First-principles data

Th3ScPb3Bi (space group P3m1) by DFT-r2SCAN → volume 33.1 Å³/atom
Mg2RuH2 (space group I4/mmm, No. 139) by DFT-r2SCAN → volume 11.1 Å³/atom
gallium (space group R-3m, No. 166) by r2SCAN+rVV10 → volume 18.1 Å³/atom; vs experiment: Ga (Cmcm): volume = 18.68 Å³/atom (257 K, diffraction)
Ca4BiAsI2 (space group R-3m, No. 166) by r2SCAN+rVV10 → volume 32.7 Å³/atom
Ca3Cd(TeO3)4 (space group P-1, No. 2) by DFT-r2SCAN → volume 14.9 Å³/atom
Sr5As3 (space group P63/mcm, No. 193) by r2SCAN+rVV10 → volume 31.3 Å³/atom
Ti3IrBe3Si2 (space group P-62m, No. 189) by DFT-r2SCAN → volume 12.9 Å³/atom
RaAl4 (space group I4/mmm, No. 139) by DFT-r2SCAN → volume 24.7 Å³/atom
lanthanum nickel carbide (space group Amm2, No. 38) by r2SCAN+rVV10 → volume 13.8 Å³/atom
Zr12IrSb3 (space group P1, No. 1) by DFT-r2SCAN → volume 22.7 Å³/atom
hydrogen iodide (space group P-4, No. 81) by r2SCAN+rVV10 → volume 28.4 Å³/atom; vs experiment: HI (C2/c): volume = 28.91 Å³/atom (diffraction)
TiNb2 (space group P-3m1, No. 164) by DFT-r2SCAN → volume 17.8 Å³/atom
BaAuH (space group P-6m2, No. 187) by r2SCAN+rVV10 → volume 25.3 Å³/atom
YCuOS (space group P4/nmm, No. 129) by r2SCAN+rVV10 → volume 14.9 Å³/atom
MgAl3 (space group Pm-3m, No. 221) by DFT-r2SCAN → volume 17.3 Å³/atom
NaH (space group P63/mmc) by DFT-r2SCAN → volume 16.3 Å³/atom; vs experiment: NaH (Fm-3m): volume = 14.53 Å³/atom (diffraction)
KBaAs (space group P63/mmc, No. 194) by r2SCAN+rVV10 → volume 32.8 Å³/atom
CaYTe2 (space group R-3m, No. 166) by r2SCAN+rVV10 → volume 30.1 Å³/atom
rubidium tribromide (space group P2/m, No. 10) by r2SCAN+rVV10 → volume 40.2 Å³/atom
bismuth tungstate (space group Fmm2, No. 42) by r2SCAN+D4 → volume 13.7 Å³/atom; vs experiment: Bi2WO6 (Pca21): volume = 13.55 Å³/atom (diffraction)
Ba2SrHg2 (space group P4/mbm, No. 127) by DFT-r2SCAN → volume 40.5 Å³/atom
Li2Cd3SiSb4 (space group I-42m, No. 121) by DFT-r2SCAN → volume 27.4 Å³/atom
BaHgOTe (space group Cmc21) by vdW-DF-cx → volume 28.0 Å³/atom
Li2SnBi (space group Fm-3m) by r2SCAN+rVV10 → volume 21.6 Å³/atom